Computed values

We ran PBEsol on Ga5IrU (space group No. 123) and found that its highest magnetic moment on any atom is 1.63 μ_B, its magnetization is 0.00 T, its Fermi-level spin polarization magnitude is 0.00 % and its energy by which FM order is favored over the best competing order is -75 meV per magnetic atom.

When copper manganese arsenide (space group No. 62) is calculated with r2SCAN, the highest magnetic moment on any atom is 4.03 μ_B, the magnetization is 0.00 T and the energy by which FM order is favored over the best competing order is -242 meV per magnetic atom. As measured, it has an ordered moment of 4.3 μB (for Mn, give or take 0.2, at 6 K, by neutron diffraction, on a single crystal of Cu₀.₉₈Mn₀.₉₆As).

When Pb7Sn8Te16Zr (space group No. 12) is calculated with r²SCAN+rVV10 (remark: the magnetic order is undecided), the highest magnetic moment on any atom is 0.66 μ_B, the magnetization is 0.00 T and the Fermi-level spin polarization magnitude is 0.00 %.

When CeCu2LiP2 (space group No. 164) is calculated with r2SCAN (remark: the magnetic order is undecided), the highest magnetic moment on any atom is 0.94 μ_B, the magnetization is 0.12 T, the Fermi-level spin polarization magnitude is 84 % and the energy by which FM order is favored over the best competing order is 1 meV per magnetic atom.

When AlMn4V3 (space group No. 229) is calculated with r2SCAN, the highest magnetic moment on any atom is 2.95 μ_B, the magnetization is 0.43 T and the Fermi-level spin polarization magnitude is 91 %.

We ran r2SCAN on CrO16Pt3S4 (space group No. 2) (remark: the magnetic order is undecided) and found that its highest magnetic moment on any atom is 3.06 μ_B and its magnetization is 0.13 T.

We ran r2SCAN on LaMn16Rh15Si16 (space group No. 8) and found that its highest magnetic moment on any atom is 3.86 μ_B, its magnetization is 1.02 T, its Fermi-level spin polarization magnitude is 21 % and its energy by which FM order is favored over the best competing order is 4 meV per magnetic atom.

We ran r2SCAN on As3Mn4Rh2 (space group No. 38) and found that its highest magnetic moment on any atom is 4.01 μ_B, its magnetization is 0.73 T, its Fermi-level spin polarization magnitude is 24 % and its energy by which FM order is favored over the best competing order is -88 meV per magnetic atom.

When Cu2CoO3 (space group Pmmn) is calculated with r²SCAN+U, the highest magnetic moment on any atom is 2.56 μ_B, the magnetization is 0.00 T and the energy by which FM order is favored over the best competing order is -78 meV per magnetic atom.

When Fe3Ga4Si (space group P-1) is calculated with r2SCAN, the highest magnetic moment on any atom is 2.41 μ_B, the magnetization is 0.00 T, the Fermi-level spin polarization magnitude is 0.00 % and the energy by which FM order is favored over the best competing order is -35 meV per magnetic atom.

When AgLa18Mn8Sb36 (space group No. 5) is calculated with r2SCAN (remark: the magnetic order is undecided), the highest magnetic moment on any atom is 4.08 μ_B, the magnetization is 0.22 T, the Fermi-level spin polarization magnitude is 54 % and the energy by which FM order is favored over the best competing order is 2 meV per magnetic atom.

We ran r²SCAN+U on AgNi7O48Ta16 (space group No. 2) (remark: the magnetic order is undecided) and found that its highest magnetic moment on any atom is 1.72 μ_B, its magnetization is 0.01 T and its energy by which FM order is favored over the best competing order is -6 meV per magnetic atom.

We ran r2SCAN on LuCo3 (space group Pm-3m) and found that its highest magnetic moment on any atom is 1.48 μ_B, its magnetization is 0.79 T, its Fermi-level spin polarization magnitude is 89 % and its energy by which FM order is favored over the best competing order is 87 meV per magnetic atom.

We ran r2SCAN on Eu2Ti2O7 (space group Fd-3m) and found that its highest magnetic moment on any atom is 5.94 μ_B, its magnetization is 1.05 T and its energy by which FM order is favored over the best competing order is 4 meV per magnetic atom.

When Ag8F28Ga4Mg3Nb (space group No. 1) is calculated with r2SCAN (remark: the magnetic order is undecided), the highest magnetic moment on any atom is 0.48 μ_B, the magnetization is 0.02 T and the energy by which FM order is favored over the best competing order is 0.0 meV per magnetic atom.

We ran r2SCAN on molybdenum ferrite (space group No. 8) and found that its highest magnetic moment on any atom is 3.50 μ_B, its magnetization is 0.00 T and its energy by which FM order is favored over the best competing order is -86 meV per magnetic atom. In experiments on Fe2MoO4 (inverse spinel, Fd-3m), the saturation moment per atom is 0.0257 μB (0 K).